Computed values

Al2Cu8NiRu in P3m1, neutral vacant Al site (next to 8 Cu), cell size N_atoms = 36; vdW-DF-cx; density of electronic states g(E) within roughly 0.4 eV on either side of the Fermi level 0.573 states/eV per atom
In2SnS5 in P1, Al substituting for In (site 1 of 2), 1 in 8; TM; computed largest gap near E_F 1.780 eV; computed energy gap between occupied and unoccupied states 1.780 eV
Ag2BaS4V in I222, neutral vacant Ag site, cell size N_atoms = 32; DFT-r2SCAN; density of electronic states g(E) within roughly 0.4 eV on either side of the Fermi level 0.259 states/eV per atom; spin polarization near the Fermi level 92.44 %; M_tot per cell 3.018 Bohr magnetons; maximum site-projected spin moment 0.983 Bohr magnetons
iron monosilicide, (110) surface slab, thickness of about 14 Å, with substitution of the outermost Fe by Ru; DFT-r2SCAN; density of electronic states g(E) within roughly 0.2 eV on either side of the Fermi level 0.213 states/eV per atom
AsSn3Te2(001) slab in C2/m, 13.1 Å thick film; vdW-DF3-opt1; work function φ 4.81 eV
Au3Ga4SbSr2 in C222, substitutional In on the Ga site (site 1 of 3), 1-in-12 replacement; DFT-r2SCAN; density of electronic states g(E) within roughly 0.4 eV on either side of the Fermi level 0.362 states/eV per atom
PdSe6Zr2(001) slab in C2/m, 10.1 Å thick film; DFT-PBEsol; density of electronic states g(E) within roughly 0.2 eV on either side of the Fermi level 0.601 states/eV per atom
lizardite (H4Mg3O9Si2) in P31m; r²SCAN+rVV10; E_f -2.46 eV per atom; vs measured: H4Mg3O9Si2 (clinochrysotile): formation enthalpy = -4361.4 kJ/mol, or -2.5113 eV/atom
SrNi2Si in Pmmn, neutral Ni vacancy, 32-atom cell; DFT-r2SCAN; density of electronic states g(E) within roughly 0.4 eV on either side of the Fermi level 0.460 states/eV per atom
BrCoS in C2/m, two-dimensional crystal, 1 ML; HSE06+BSE; E_b^exc of the direct-exciton ground state 0.684 eV; energy of the first bright exciton 1.885 eV
LaMg2Pt in Cmcm; DFT-PBEsol; volume per atom 22.8 Å³/atom
Li3O4U(100) slab in I4/mmm, 8.9 Å thick film; DFT-r2SCAN (remark: doubtful: it includes the strain energy of another functional's geometry); surface energy 0.79 J/m^2
FePt3V2(010) slab in Cmmm, 17.0 Å thick film; DFT-r2SCAN (remark: not the ground state; doubtful: the cells may be in different spin or electronic states, so their differences needn't come from the stated change); surface energy 2.47 J/m^2
Al3Ga4InMn4 in Imm2; MACE-MPA-0 (machine-learned potential); G_Hill 52.10 GPa; Hill-averaged Young's modulus 128.5 GPa; highest Γ-point phonon frequency of the simulation cell 299.9 cm⁻¹; formation energy referenced to the Amm2 phases of MnGaAl and MnGaIn 12.45 meV atom⁻¹; ν_VRH 0.233; polycrystalline longitudinal sound velocity 5.158 km s⁻¹
Al3IrNi2Y3(10-10) slab in P-62m, 12.1 Å thick film; BLYP (remark: doubtful: it includes the strain energy of another functional's geometry); surface energy 1.26 J/m^2
K2LaN4Re(100) slab in I-4, 9.1 Å thick film; DFT-PBEsol; ionisation energy 4.31 eV
CrRu3 in P-6m2, (11-20) surface, 6.7 Å film; DFT-r2SCAN; computed band-gap energy 0.00 eV
AuCu4Pd5 in Amm2; EAM (force field) (remark: doubtful: it relaxed to a cell whose proportions differ from the given one's by over 8%); G_Hill 41.75 GPa; Hill-averaged Young's modulus 114.8 GPa; highest Γ-point phonon frequency of the simulation cell 223.1 cm⁻¹; formation energy referenced to the I4/mmm phases of Au3Cu2 and Pd3Cu2 -3.964 meV atom⁻¹; ν_VRH 0.375; polycrystalline longitudinal sound velocity 4.226 km s⁻¹
Ca2MgIn6, (10-10) film, about 11 Å thick (on the ordered crystal's own axes), with Al for the outermost In; DFT-HSE06; density of electronic states g(E) within roughly 0.2 eV on either side of the Fermi level 0.315 states/eV per atom
CoNiSn4 in R-3m; DFT-HSE06; density of electronic states g(E) within roughly 0.2 eV on either side of the Fermi level 0.253 states/eV per atom
CoAu2AgIn in P3m1, Al substituting for Co, 1 in 6; DFT-PBEsol; lattice parameter along the a axis 4.356 Å; cell length c 5.518 Å; average of the 11 shortest interatomic distances from the doping site 2.801 Å; relative change in volume per atom 1.062 %
Al3Rh7 in C2/m; DFT-r2SCAN; lattice parameter along the a axis 13.26 Å; b-axis length 4.084 Å; cell length c 5.206 Å; ρ_calc 9.762 g/cc; average nearest-neighbor distance 2.509 Å; angle between the a and c axes of the conventional cell 104.8 °
InMgSc3(001) slab in Cmcm, 9.3 Å thick film; BEEF-vdW; work function φ 3.71 eV
AlCe2Ru2 in Cmce; DFT-r2SCAN; lattice parameter along the a axis 5.883 Å; b-axis length 10.47 Å; cell length c 6.648 Å; ρ_calc 8.262 g/cc; average nearest-neighbor distance 2.584 Å; separation of the closest pair of atoms 2.560 Å; vs measured: a = 5.891, b = 9.96, c = 6.955 Å (polycrystal, X-ray diffraction, on the paper's own axes)
Au3In3Sn2 in Pmm2; DFT-PBEsol; lattice parameter along the a axis 3.338 Å; b-axis length 3.369 Å; cell length c 15.87 Å; ρ_calc 10.91 g/cc; average nearest-neighbor distance 3.037 Å; separation of the closest pair of atoms 2.839 Å
L10 CoPt in P4/mmm, Sb substituting for Co, 1 in 16; DFT-r2SCAN (remark: doubtful); M_tot per cell 36.66 Bohr magnetons
Ti3Ru in Immm, (010) surface, 6.7 Å film; rMS-RPBEl; work function φ 4.31 eV
CGe3Si2 in I-4m2; DFT-r2SCAN; computed band-gap energy 0.00 eV
PdAuIn4 in P4/mmm, (101) surface, 11.1 Å film; HISS; work function φ 4.13 eV
ordered Ge0.5Si3.5C in R3m, neutral vacant C site (next to 3 Ge and 1 Si), 30-atom cell, μ_i = μ_i(pure element); DFT-PBEsol; formation energy -0.55 eV
Y8Te in P-62m; DFT-r2SCAN; density of electronic states g(E) within roughly 0.4 eV on either side of the Fermi level 1.128 states/eV per atom
Al2O9Sr3Zr in P-3m1, substitutional Zn on the Al site, 1-in-4 replacement; DFT-r2SCAN; density of electronic states g(E) within roughly 0.4 eV on either side of the Fermi level 0.634 states/eV per atom